GaIn$_2$AsP$_2$ [I-4m2]
functional: PBE0
remark: doubtful: the cell isn't fully relaxed
mean atomic volume: 24.7 Å3/atom

Zn$_3$AuCa$_2$ [R-3m]
functional: HSE
mean atomic volume: 20.7 Å3/atom

YCuAu2 [P4/mmm]
functional: TM
mean atomic volume: 18.5 Å3/atom

MgZn2F6 [P-31m], at 4 GPa
functional: vdW-DF-cx
mean atomic volume: 11.1 Å3/atom

ZrMgN$_2$ [R-3m]
functional: HSE
mean atomic volume: 11.4 Å3/atom

anti-Ruddlesden-Popper Ca$_4$Sb$_2$O [I4/mmm]
functional: LDA
mean atomic volume: 23.9 Å3/atom
experiment: volume 25.53 Å³/atom (diffraction)

Zn$_3$AgKO$_4$ [Cm], (010) in-plane biaxial strain of +0.8%
functional: GGA-PBEsol
mean atomic volume: 13.4 Å3/atom

Zn$_3$BeSe$_4$ [R3m]
functional: HISS+SOC
mean atomic volume: 21.3 Å3/atom

TaW6 [R-3m]
functional: GGA-PBEsol
mean atomic volume: 15.9 Å3/atom

CuIr$_2$Nb [I4/mmm]
functional: LDA
mean atomic volume: 14.1 Å3/atom

NiCoZrSi$_2$ [I-4m2], ε_[001] = +2%, uniaxial
functional: GGA-PBEsol
mean atomic volume: 13.3 Å3/atom

Tl$_2$LaAcSe$_2$S$_2$ [P2/m]
functional: r²SCAN
mean atomic volume: 32.0 Å3/atom